Formula  Symmetry  Theory  Result  expt.
hexagonal Be₃OsTc₂  P6₃/mmc  DFT-r2SCAN  average volume per atom 11 Å³ per atom  -
tetragonal Sn₂Ni₂La  P4/nmm  DFT-PBE  calculated density 7.91 g cm⁻³; E_compound − E_competing phases -18 meV atom⁻¹; cohesive energy per atom 4.58 eV atom⁻¹; total DOS at the Fermi energy 0.72 per eV per atom  -
tetragonal RhMnAs  P4/nmm  DFT-r2SCAN  average volume per atom 14 Å³ per atom  RhMnAs (P-62m): volume = 15.02 Å³/atom (diffraction)
(NH4)2B4O7·2H2O  Fdd2  r2SCAN+rVV10  enthalpy of formation -1.5 eV atom⁻¹  -
orthorhombic AlCo₂B₂  Cmmm  DFT-r2SCAN  magnetic moment 0.0 μ_B/atom  -
CsTl3Br4  R-3m  DFT-HSE06  computed electronic band gap 3.5 eV  -
orthorhombic MoZrB₂  Pmc2₁  DFT-r2SCAN  computed electronic band gap 0.0 eV  -
monoclinic silicon triboride (SiB₃)  P2/m  DFT-HSE06  computed smallest direct band-gap energy Eg,dir 2.24 eV  SiB3 (Imma): band gap = 2.0 eV (diffuse reflectance)
RbSbBr6  R-3  r2SCAN+rVV10  calculated density 4.38 g cm⁻³; E_compound − E_competing phases 18 meV atom⁻¹; cohesive energy per atom 2.45 eV atom⁻¹  -
triclinic CoBi₂O₂F₄  P1̄  r2SCAN+U  calculated density 8.07 g cm⁻³; E_compound − E_competing phases 2 meV atom⁻¹  -
RbTlCl2  Fm-3m  HSEsol  computed electronic band gap 4.7 eV  -
Fe2F5  P-1  r2SCAN+U  magnetic moment 0.1 μ_B/atom  -
orthorhombic Ga₆Mn₆Tm  Amm2  DFT-r2SCAN  average volume per atom 16 Å³ per atom  -
rhombohedral Y₂NaKTe₄  R3̄m  DFT-HSE06  computed smallest direct band-gap energy Eg,dir 2.99 eV  -
rhombohedral FeLuO₃  R3c  r2SCAN+U  maximum local magnetic moment 3.91 μB; net magnetization 0.00 T; energy advantage of parallel spin alignment over the best alternative arrangement -181 meV per magnetic atom  FeLuO3 (P63cm): ordered moment = 2.84 μB (for Fe, 6 K, neutron diffraction); FeLuO3 (Pnma): saturation magnetisation = 0.0119 T (orthoferrite, weak net moment)
monoclinic WMnSr₂O₆  P2₁/c  DFT-PBEsol  calculated density 6.74 g cm⁻³  WMnSr2O6 (cubic, (NH4)3FeF6 type, Fm-3m): density = 6.59 g/cm³ (calculated from lattice constant)